Simulation summary

Crystal, Space group, System, measured, Functional, Result
PtSn4, Ccce, "(0 0 1) facet, film 9.8 angstroms in thickness", "PtSn4 (orthorhombic PtSn4, Ccce): work function = 4.7 eV (film, (010) face, photoemission secondary electron cut-off)", GGA-PBE, work function 4.31 eV
SnGeO4, P-421m, "(100) surface, 9.2 Å film", -, RPBE, theoretical band gap 1.77 eV